Computed values

Crystal & Symmetry & System & Theory & Remark & Calculated widest gap near the Fermi level [eV] & Calculated gap between filled and empty levels [eV] & expt. \\
\hline
2H-SiC & P63mc & B substituting for C, under +1.5% of biaxial strain in the (0001) plane, 1 in 18 & revTPSS & - & 1.939 & 0.000 & undoped SiC (2H, P63mc): band gap = 3.3 eV \\
AuCu2I3 & P3m1 & neutral Cu vacancy (site 2 of 4), 36 atoms/cell & HSE03 & - & 1.653 & 0.000 & - \\
W2SSe3 & P3m1 & neutral S vacancy, 24-atom cell & PBE+D3(BJ) & - & 0.455 & 0.455 & - \\
CdO4SnZn & Imma & - & HSE06@PBE & - & 2.090 & 2.090 & - \\
α-strontium disilicide & - & Ge substituting for Si, 12.5% Ge doping & TASK & doubtful: the step to a band edge, which was taken from another method's bands, may not hold here & 0.268 & 0.268 & undoped SrSi2 (P4332): band gap = 0.04 eV (polycrystal, electrical transport) \\
nickel gallium sulfide (NiGa2S4) & - & neutral Ni vacancy in a sheet, 28 atoms/cell & LDA+U & - & 1.026 & 0.000 & - \\
Cd3SSe2 & P3m1 & Sb substituting for Cd (site 6 of 6), site fraction 1/18 & GGA-PBE & doubtful: the moment doesn't fit the electron count, so bands are partly filled on this k-mesh & 0.815 & 0.000 & - \\
beta-silicon nitride & - & Ge substituting for Si, site fraction 1/12 & GGA-PBEsol & - & 3.998 & 3.998 & undoped Si3N4 (amorphous): band gap = 5.0 eV (approximate value) \\
Al2AsP & P-4m2 & Ge substituting for P, 1 in 8 & TPSS & - & 0.961 & 0.000 & - \\
hexagonal zinc sulfide & - & neutral S vacancy, 36 atoms/cell & HSE06@PBE & - & 2.733 & 2.733 & undoped ZnS (2H, P63mc): band gap = 3.91 eV (2 K, gap at Gamma) \\
Mo3S4Se2 & - & neutral S vacancy (site 2 of 4) in a sheet, 27 atoms/cell & HSE06@PBE & - & 1.600 & 1.600 & - \\
Al2CS & R3m & Ge substituting for Al (3-fold site), 12.5% Ge doping & GGA-PBE & - & 0.596 & 0.000 & - \\